crystal & symmetry & system & theory & work function [eV] & expt. \\
\hline
MnCo & Imma & (012) surface & r2SCAN & 4.01 & - \\
Fe6MoTi2(10-10) surface & P-3m1 & - & r2SCAN & 3.88 & - \\
PdCo2(01-13) surface & P-3m1 & - & r2SCAN & 4.49 & - \\
Ta2Co9Si & P-3m1 & (10-11) surface & r2SCAN & 4.46 & - \\
Rh5NiMg2Si2(100) surface & P4/mbm & - & PBEsol & 4.13 & - \\
Fe13Si2(110) surface & P-1 & - & r2SCAN & 4.35 & - \\
AlNiNb6(210) surface & Pm-3 & - & r2SCAN & 4.15 & - \\
MnFe & Pnma & (100) surface, no spin & PBEsol & 4.80 & - \\
CrNb4C4(100) surface & I4/m & nonmagnetic calculation & PBEsol & 3.74 & - \\
NiPd2CuAu4 & P4/mmm & (113) surface & PBEsol & 5.20 & - \\
Fe2MnB(021) surface & Pnma & - & PBEsol & 4.54 & - \\
TiMo & Pm-3m & (310) surface & r2SCAN & 3.72 & - \\
MnRu3 & Pmmn & (211) surface & r2SCAN & 4.70 & - \\
hcp cobalt(10-10) surface & P6_3/mmc & - & r2SCAN & 4.74 & Co (P63/mmc): work function 5 eV (UPS) \\
Ru2FeB(10-14) surface & P6_3/mmc & - & r2SCAN & 4.78 & - \\
Al4BeRh5(110) surface & P4/mmm & - & r2SCAN & 4.80 & - \\